DFT results

1. Pb2SSe (space group No. 129), neutral Pb_Se center, calculated in a cell of 32 atoms: SCAN largest on-site spin moment 0.000 Bohr magnetons
2. W3Mo2Ru (space group No. 38): MACE-MPA-0 (machine-learned potential) volume per atom 15.5 A^3/atom
3. TaWSe4 (space group No. 59), ultrathin sheet, 1L: PBEsol workfunction 5.30 eV
4. C14 ZrAl2, neutral V_Zr center, calculated in a cell of 36 atoms: r²SCAN density of electronic states g(E) within roughly 0.4 eV on either side of the Fermi level 0.331 states/eV per atom
5. θ-Al2O3 (space group C2/m), (100) surface, 5.7 Å film: HSE06@PBE ionisation energy 8.37 eV
6. W3Mo2Si10 (space group C2/m), Al substituting for Si (site 3 of 5), 5% Al: PBEsol unit-cell parameter a 8.487 angstrom, b lattice parameter 3.199 angstrom, length of lattice vector c 15.02 angstrom, mean distance between the dopant and its 10 nearest neighbours 2.630 angstrom, atomic volume change ΔΩ/Ω0 0.528 %
7. AuGa2, (111) surface slab, thickness ≈ 14 Å: PBE (remark: doubtful) density of electronic states g(E) within roughly 0.2 eV on either side of the Fermi level 0.348 states/eV per atom
8. Pb2SeTe (11-20) (space group No. 166), film 4.4 angstroms in thickness: LAK (remark: doubtful: it includes the strain energy of another functional's geometry) surface formation energy 0.16 J/m²
9. NiAs-type TiAs (11-20), film 5.4 angstroms in thickness: PET-OMat-S (machine-learned potential) surface formation energy 1.38 J/m²
10. MnPS3, neutral P-on-Mn antisite in a sheet, 30-atom cell: PBE (remark: not the ground state) thickness between the outermost atoms 3.262 angstrom, mean outward NN displacement Δr around the defect -0.079 angstrom, largest host-atom relaxation distance 0.080 angstrom
11. LiPF6 (space group No. 148), neutral Li_i center, +3% biaxial strain in the (0001) plane of the ordered structure, 32-atom supercell, referenced to the pure elements: SevenNet-l3i5+D3(BJ) (machine-learned potential) formation enthalpy -2.47 eV
12. TiNb3C2N2 (space group No. 187): PBE (remark: without LO-TO splitting) highest-frequency Γ mode without LO–TO splitting 712 cm⁻¹
13. TiMo2NiGe8 (space group Pm): PBEsol computed band-gap energy 0.00 eV
14. TiTa2Ru3 (space group No. 123): PET-OMat-S (machine-learned potential) Hill-averaged shear modulus GH 72.16 GPa, isotropic Young's modulus in the Voigt–Reuss–Hill (VRH) scheme 196.2 GPa, elastic constant C11 351.2 GPa, elastic constant C12 160.5 GPa, elastic constant C13 197.1 GPa, elastic constant C33 288.1 GPa
15. Tl3Br2I (11-20) (space group No. 187), film 6.8 angstroms in thickness: HSE03 ionisation energy 5.56 eV
16. In2TeSe (space group No. 160): PBE+D4 (remark: without LO-TO splitting) highest-frequency Γ mode without LO–TO splitting 208 cm⁻¹
17. AlVC2 (space group No. 186), neutral H_i center, calculated in a cell of 32 atoms: PBEsol largest host-atom relaxation distance 0.175 angstrom
18. LaAlO3 (space group No. 74): MACE-MPA-0 (machine-learned potential) volume per atom 11.2 A^3/atom; vs experimental value: LaAlO3 (Pm-3m): volume 11.11 Å³/atom (diffraction)
19. NbW (100) (space group No. 65), film 8.0 angstroms in thickness: PBE (remark: doubtful: it includes the strain energy of another functional's geometry) surface formation energy 3.22 J/m²
20. PbGeTi2O6 (space group No. 107): vdW-DF formation enthalpy -2.48 eV per atom
21. In4PAs2Sb (space group No. 156), Ge_P center, 1 out of 4: PET-MAD-S 1.6 (machine-learned potential) substitution energy E_sub 1.01 eV
22. InGaAl2N4 (space group No. 82), neutral V_Al center (site 1 of 2), relative to the pure elements, supercell of 32 atoms: PET-OMat-S (machine-learned potential) formation enthalpy 9.08 eV
23. CoFe (space group No. 13): PBEsol density of electronic states g(E) within roughly 0.2 eV on either side of the Fermi level 0.988 states/eV per atom, near-EF spin polarization -59.06 %, largest on-site spin moment 2.555 Bohr magnetons; vs experimental value: CoFe (Pm-3m): ordered moment 2.9 μB (for Fe)
24. Na2Li4MnCl8 (space group No. 139): MACE-MPA-0 (machine-learned potential) formation enthalpy -1.76 eV per atom
25. Mg3Pt2Al (space group Fd-3m): revTPSS (remark: doubtful: it includes the strain energy of another functional's geometry) formation enthalpy -0.74 eV per atom
26. Cu3Bi2 (space group P-3m1), sheet, 3 layers: PBEsol+D3 computed band-gap energy 0.00 eV
27. Sr2ZrSnO6 (100) (space group No. 87), film 11.6 angstroms in thickness: PBE ionisation energy 5.95 eV
28. FeSi-type RuSi (001) (space group No. 198), film 4.7 angstroms in thickness: PBE workfunction 4.55 eV
29. PtPdGeSi (100) (space group No. 31), film 8.9 angstroms in thickness: PBEsol density of electronic states g(E) within roughly 0.2 eV on either side of the Fermi level 0.418 states/eV per atom
30. TiPdSi2 (100) (space group No. 31), film 5.9 angstroms in thickness: optB88-vdW density of electronic states g(E) within roughly 0.2 eV on either side of the Fermi level 0.692 states/eV per atom
31. MoNi (101) (space group No. 129), film 10.9 angstroms in thickness: PBE workfunction 4.85 eV
32. W2S3Se (space group P21/m), sheet, 1 layer: PBE+D3(BJ) average nearest-neighbor distance 2.429 angstrom, thickness between the outermost atoms 3.311 angstrom, unit-cell parameter a 3.189 angstrom, b lattice parameter 5.517 angstrom